crystal & space group & functional & calculated band gap [eV] & experiment \\
\hline
Cs$_2$Co$_2$O$_3$(O$_2$) & P2$_1$/c & r²SCAN+U & 1.79 & - \\
HfO$_2$ & I4$_1$/acd & r²SCANh & 5.29 & HfO2 (phase not stated): band gap 6.0 eV (gate dielectric) \\
CsLuTe$_2$ & R-3m & DFT-HSE06 & 1.93 & - \\
SbTeI & P3m1 & G0W0 with spin-orbit coupling & 0.90 & SbTeI (phase not stated): optical gap 1.25 eV (along c, E parallel to c) \\
Zn(IO$_3$)$_2$ & P2$_1$ & DFT-HSE06 & 4.68 & band gap 3.9 eV (powder, optical absorption edge) \\
Na$_2$CdSe$_2$ & Pbcn & DFT-HSE06 & 2.35 & - \\
Li$_7$CuO$_3$(O$_2$)$_4$ & Cm & DFT-PBE & 0.00 & - \\
Bi2TeO6 & Cmce & DFT-HSE06 & 2.84 & - \\
elpasolite Cs$_2$LiYCl$_6$ & - & DFT-HSE06 & 6.33 & band gap 7.5 eV (estimate from optical spectroscopy) \\
GdCrO$_3$ & Imma & r²SCAN+U & 2.81 & GdCrO3 (Pnma): optical gap 3.21 eV (from a Tauc plot for a direct gap, at an unstated temperature, by diffuse reflectance, on a powder) \\
LiMg$_2$InTe$_4$ & Pmn2$_1$ & DD-r²SCANH with spin-orbit coupling & 2.85 & - \\
Hg$_3$Au$_2$S$_4$ & P-1 & r²SCAN+rVV10 & 2.07 & - \\